Simulation summary

Formula; Space group; System; Theory; Result; observed
InN4Sc3; R-3m; uniaxial strain ∥ [1-100]: +1.5%; GGA-PBE; "a 3.268 angstrom; lattice parameter c 31.32 angstrom; ρ_calc 5.307 g/cm3; mean distance to the closest neighbouring atom 2.265 angstrom; d_min(In–first shell) 2.322 angstrom; maximum first-shell In–neighbour separation r_max 2.358 angstrom"; -
GeO6Si2; C222; uniaxial strain ∥ [100]: +0.8%; GGA-PBE; "a 5.209 angstrom; b lattice parameter 9.093 angstrom; lattice parameter c 5.673 angstrom; ρ_calc 2.778 g/cm3; mean distance to the closest neighbouring atom 1.639 angstrom; d_min(Si–first shell) 1.623 angstrom"; -
α-titanium monoxide; C2/m; -; r²SCAN; "a 9.321 angstrom; b lattice parameter 4.136 angstrom; lattice parameter c 5.844 angstrom; ρ_calc 4.933 g/cm3; mean distance to the closest neighbouring atom 2.043 angstrom; angle β between the conventional lattice vectors a and c 107.4 deg"; a = 5.862, b = 4.143, c = 9.342 Å (monoclinic vacancy-ordered Ti5O5, A12/m1 setting, X-ray powder diffraction, on the paper's own axes), density 4.93 g/cm³ (α, monoclinic, theoretical density)
HgPb2Sn; Cm; -; GGA-PBEsol; "a 6.053 angstrom; b lattice parameter 3.407 angstrom; lattice parameter c 10.79 angstrom; ρ_calc 11.08 g/cm3; mean distance to the closest neighbouring atom 3.194 angstrom; angle β between the conventional lattice vectors a and c 98.92 deg"; -
LaLuO6Sc2; I-42m; -; r²SCAN; "a 5.609 angstrom; lattice parameter c 8.016 angstrom; ρ_calc 6.582 g/cm3; mean distance to the closest neighbouring atom 2.121 angstrom"; -
Cl6Cs2CuSc; P-3m1; (11-20) biaxial strain, ε = -1%; GGA-PBEsol; "a 7.176 angstrom; lattice parameter c 5.887 angstrom; ρ_calc 3.681 g/cm3; mean distance to the closest neighbouring atom 2.698 angstrom; d_min(Sc–first shell) 2.472 angstrom; maximum first-shell Sc–neighbour separation r_max 2.476 angstrom"; -
AlGa2P3; P3m1; uniaxial strain ∥ [1-100]: +2.4%; GGA-PBEsol; "a 3.920 angstrom; lattice parameter c 9.405 angstrom; ρ_calc 3.495 g/cm3; mean distance to the closest neighbouring atom 2.364 angstrom; d_min(Ga–first shell) 2.357 angstrom; maximum first-shell Ga–neighbour separation r_max 2.388 angstrom"; -
Mg3Zn5O8; Cm; -1.5% biaxial strain in the (100) plane; GGA-PBEsol; "a 11.87 angstrom; b lattice parameter 3.212 angstrom; lattice parameter c 11.10 angstrom; ρ_calc 4.688 g/cm3; mean distance to the closest neighbouring atom 1.960 angstrom; d_min(Zn–first shell) 1.956 angstrom"; -